{"compound": "GdPt3Ge", "space_group": "P4mm, no. 99", "system": "in the unit cell of ScPt3Ge", "method": "PBEsol+U", "DOS within ~0.2 eV of EF [states/eV per atom]": 0.413, "electron spin polarization in an energy window around EF [%]": -1.94, "highest spin moment of any atom [μB]": 6.898}
{"compound": "Au2InSn", "space_group": "Cm, no. 8", "method": "LDA", "remark": "doubtful: it includes the strain energy of another functional's geometry", "formation enthalpy [eV atom⁻¹]": 0.01}
{"compound": "Co2Fe2PtNi3", "space_group": "I4mm, no. 107", "method": "PBEsol", "calculated energy band gap [eV]": 0.00}
{"compound": "Cs2PoI6", "space_group": "Fm-3m, no. 225", "system": "(110)-plane biaxial strain: +4.5%", "method": "r2SCAN", "ε∞ (isotropic average)": 4.089, "isotropically averaged refractive index n(λ → ∞)": 2.022}
{"compound": "LaSb", "space_group": "F-43m", "method": "PET-OMat-S (machine-learned potential)", "volume per atom [Å³/atom]": 48.4, "experiment": "LaSb (Fm-3m): volume 33.93 Å³/atom (diffraction)"}
{"compound": "K2HgSiTe4", "space_group": "I-42m, no. 121", "system": "uniaxial [001] strain of +1.5%, laterally clamped", "method": "HSE06", "remark": "doubtful", "hole effective mass mh* harmonically averaged over directions [m_e]": 0.783}
{"compound": "C3H6N8", "space_group": "P-1, no. 2", "system": "P = 2 GPa", "method": "HSE06+D3(BJ)", "volume per atom [Å³/atom]": 7.9, "experiment": "C3H6N8 (P-1) at ambient pressure: volume 8.57 Å³/atom (150 K, diffraction)"}
{"compound": "SiC", "space_group": "P3m1, no. 156", "system": "(11-20)-plane biaxial strain: -1%", "method": "GW (G0W0@r²SCAN)", "calculated minimum direct band gap [eV]": 4.034, "experiment": "unstrained SiC (3C, F-43m): smallest direct gap 6.0 eV (298 K)"}
{"compound": "Nb2Co4Si3", "space_group": "P-3m1, no. 164", "method": "SevenNet-l3i5 (machine-learned potential)", "remark": "doubtful: it relaxed to a cell whose proportions differ from the given one's by over 8%", "lowest zone-centre optic mode frequency (negative when imaginary) [cm^-1]": -79.74}
{"compound": "ZrPtSi", "space_group": "Pnma, no. 62", "system": "uniaxial strain ε = +1.2% along [100]", "method": "optPBE-vdW", "elastic strain energy [meV atom⁻¹]": 1.472, "axial stress under uniaxial loading (tensile positive) [GPa]": 2.294}
{"compound": "Zr4Pd5In", "space_group": "P4/mmm, no. 123", "system": "uniaxial strain ε = +1% along [110]", "method": "MACE-MPA-0 (machine-learned potential)", "elastic strain energy [meV atom⁻¹]": 0.395, "axial stress under uniaxial loading (tensile positive) [GPa]": 0.668}
{"compound": "Co4Al3Ga", "space_group": "P4/mmm", "system": "at 10 GPa", "method": "r2SCAN", "DOS within ~0.2 eV of EF [states/eV per atom]": 0.394}
{"compound": "CaCu2AsSb", "space_group": "P3m1, no. 156", "method": "PET-OMat-S (machine-learned potential)", "volume per atom [Å³/atom]": 21.6}
{"compound": "C10H8N2S2", "space_group": "P21/c, no. 14", "system": "P = 3 GPa", "method": "rVV10", "remark": "doubtful", "hole effective mass mh* harmonically averaged over directions [m_e]": 1.292}
{"compound": "TaPt6Sn", "space_group": "P4/mmm", "system": "-3% biaxial strain in the (001) plane", "method": "HSE06", "DOS within ~0.2 eV of EF [states/eV per atom]": 0.425}
{"compound": "BaSrNH", "space_group": "P63mc, no. 186", "method": "HSE06", "calculated energy band gap [eV]": 2.42}
{"compound": "K4Ca4AsP3", "space_group": "Pmm2", "method": "BEEF-vdW", "remark": "doubtful: it includes the strain energy of another functional's geometry", "energy per atom referenced to the I4mm atomic arrangement [meV atom⁻¹]": 0.123}
{"compound": "FeCo2Pt4Ni", "space_group": "P2/m, no. 10", "method": "N12", "net magnetic moment μ [Bohr magnetons per atom]": 1.05}
{"compound": "LaPtNi3Pd", "space_group": "Imma, no. 74", "method": "SevenNet-0 (machine-learned potential)", "volume per atom [Å³/atom]": 16.0}
{"compound": "CoMn", "space_group": "P3m1, no. 156", "system": "(10-10)-plane biaxial strain: +1.2%", "method": "LDA", "DOS within ~0.2 eV of EF [states/eV per atom]": 1.588, "mean Fermi speed [10⁵ m/s]": 2.236, "electron spin polarization in an energy window around EF [%]": -1.25, "highest spin moment of any atom [μB]": 0.953}
{"compound": "CrO", "space_group": "P42/mmc, no. 131", "method": "PBEsol+SOC", "net magnetic moment μ [Bohr magnetons per atom]": 0.00}
{"compound": "CuInSe2", "space_group": "Ima2, no. 46", "system": "Ima2 ordering", "method": "N12", "remark": "doubtful: it includes the strain energy of another functional's geometry", "formation enthalpy [eV atom⁻¹]": -0.35, "experiment": "CuInSe2 (I-42d): formation enthalpy -200 kJ/mol"}
{"compound": "SbOBr", "space_group": "P4/nmm, no. 129", "system": "(001)-plane biaxial strain: +3%", "method": "HSE06+D3", "conduction-band effective mass [m_e]": 0.34}
{"compound": "Rb2AgBiF6", "space_group": "Fm-3m", "method": "DD-r²SCANH", "calculated energy band gap [eV]": 6.16}
{"compound": "WRu", "space_group": "Imma, no. 74", "method": "PBEsol", "volume per atom [Å³/atom]": 14.8}
{"compound": "Cu8Al", "space_group": "I4/mmm", "method": "MACE-MPA-0 (machine-learned potential)", "GH [GPa]": 44.69, "E_VRH [GPa]": 120.1, "elastic stiffness c11 [GPa]": 221.2, "elastic stiffness c12 [GPa]": 50.36, "elastic stiffness c13 [GPa]": 115.8, "elastic stiffness c33 [GPa]": 151.4}
{"compound": "Mn4GaTl", "space_group": "Cmmm, no. 65", "method": "PBEsol", "formation enthalpy [eV atom⁻¹]": 0.23}
{"compound": "InAlWS6", "space_group": "P-31c, no. 163", "method": "PET-MAD-S 1.6 (machine-learned potential)", "volume per atom [Å³/atom]": 20.0}
{"compound": "Hf4TiBN4", "space_group": "I4/m, no. 87", "method": "MACE-MPA-0 (machine-learned potential)", "formation enthalpy [eV atom⁻¹]": -1.62}
{"compound": "SrCrO2", "space_group": "P4/mmm, no. 123", "method": "SCAN", "net magnetic moment μ [Bohr magnetons per atom]": 0.00}
{"compound": "YLuC3N6", "space_group": "R3, no. 146", "method": "MACE-MPA-0 (machine-learned potential)", "remark": "without LO-TO splitting", "highest-frequency Γ mode without LO–TO splitting [cm^-1]": 2097}
{"compound": "CsNa2TaSe3O", "space_group": "Cm, no. 8", "system": "P = 3 GPa", "method": "PET-OMat-S (machine-learned potential)", "volume per atom [Å³/atom]": 26.2}